DFT results

According to HSE06, ordered Ga0.75Al0.25P0.5Sb0.5 in R3m (uniaxial [11-20] strain of -1.2%) has a calculated Eg of 0.19 eV.
According to HSE06, Ni5Ta in Cmmm (-2.25% (001) biaxial strain, out-of-plane dimension fixed) has a calculated Eg of 0.00 eV.
According to HSE06, Mg2C in Fm-3m (+3% biaxial strain in the (001) plane) has a volume per atom of 14.0 Å³/atom.
According to r²SCAN+rVV10, SnGeSi4 in P3m1 (remark: doubtful: the gap is so narrow that the bands may be inverted) has a mh* (harmonic average over directions) of 0.173 m₀.
At the optB88-vdW level, TlMgNaF4 in I4mm shows a volume per atom of 15.4 Å³/atom.
According to PBEsol, ZnSc2GeN4 in I-4 has a static εr of 12.3.
According to r2SCAN, AuLiH2 in R-3m has a calculated min. direct gap of 0.898 eV.
According to RS-DDH, Mg2CaTe3 in P-3m1 has a calculated min. direct gap of 2.451 eV.
According to HSE06, HfZrGa in P63/mmc has a c33 of 200.1 GPa, a c44 of 70.85 GPa, a Hill-averaged Poisson ratio of 0.284, an aggregate compressional wave velocity VP of 4.523 km/s, a polycrystalline transverse sound velocity of 2.485 km/s and a Debye temperature from elastic constants of 305.5 K.
According to PET-OMat-S (machine-learned potential), MoHf2Sb in P4/mmm (remark: without LO-TO splitting) has a highest Γ-point phonon frequency of 186 1/cm.
According to MACE-MPA-0 (machine-learned potential), AuNa2RbO2 in Pnnm has a volume per atom of 19.8 Å³/atom. In experiments on it, the volume is 18.90 Å³/atom (diffraction).
According to r2SCAN, Al3BP3Sb in P3m1 (remark: doubtful: the k-mesh, or the interpolation on it, may be too coarse; without LO-TO splitting) has a highest Γ-point phonon frequency of 567 1/cm.
At the r2SCAN level, KLi2AsS4 in I-42m shows a lowest q = 0 optical phonon frequency ν_opt (minus sign if imaginary) of 86.12 1/cm, an average high-frequency dielectric constant of 4.062, a long-wavelength index of refraction (isotropic average) of 2.015 and an extraordinary minus ordinary refractive index of -0.001.
At the PET-OMat-S (machine-learned potential) level, Sc2MgSe2Te2 in P1 shows a K0 of 18 GPa.
According to rVV10, cubic perovskite SrFeO3 in Pm-3m has a volume per atom of 11.5 Å³/atom.
According to PBEsol, La2Pb2S3OCl2 in Pm has a lowest q = 0 optical phonon frequency ν_opt (minus sign if imaginary) of 29.20 1/cm, an average high-frequency dielectric constant of 5.191 and a long-wavelength index of refraction (isotropic average) of 2.278.